DFT results

We ran HISS on CuCd2InSe4 (Cm) and found that its calculated band gap is 1.08 eV. Experimentally, CuCd2InSe4 (alloy, F-43m) has a band gap of 1.05 eV. When a (10-10)-oriented surface of NaYTl2Cl6 (R-3) (8.7-Å-thick slab) is calculated with HSE06 hybrid DFT, the calculated band gap is 4.73 eV. We ran HSE06 hybrid DFT on Cd4HgS2Se3 (Cm) and found that its calculated band gap is 1.33 eV. We ran r²SCAN+SOC on La2RuPd (Fm-3m) and found that its calculated band gap is 0.00 eV. When W3Se4STe (P1) is calculated with r²SCAN+D3(BJ), the calculated band gap is 0.97 eV. We ran HSE06@PBE on the (111) surface of Mg2Si (Fm-3m) (7.3 Å film) and found that its calculated band gap is 1.20 eV. In experiments on bulk Mg2Si (Fm-3m), the band gap is 0.77 eV (extrapolated to 0 K). When a (11-20)-oriented surface of Cr2AlC (R-3m) (5.6-Å-thick slab) is calculated with HSE12s, the calculated band gap is 0.00 eV. As measured, bulk Cr2AlC (MAX phase, P63/mmc) has a band gap of 0 eV (a metal, no gap). When the (100) surface of Ni6SiS2 (I4mm) (5.2 Å film) is calculated with SG4, the calculated band gap is 0.00 eV.